With optB88-vdW, we obtain for GeC3O8 (C2) ((001) plane strained biaxially by +4.5%) a calculated band gap of 4.4 eV.

Calculations on LaLuS3 (lanthanum lutetium sulfide) (P3m1) with PET-OMat-S (machine-learned potential) yield a volume of 25 Å³ per atom.

With PW91, we obtain for platinum(II) sulfide (P4_2/mmc) ((001) plane strained biaxially by +2%) a volume of 20 Å³ per atom. Experimentally, unstrained PtS (P42/mmc) has a volume of 18.36 Å³/atom (diffraction).

With DFT-PBEsol, we obtain for ErNi4Ag (F-43m) (-0.5% biaxial strain in the (001) plane) a largest spin moment on one atom of 2.650 μB and a mean in-plane stress, positive in tension of -1.170 GPa.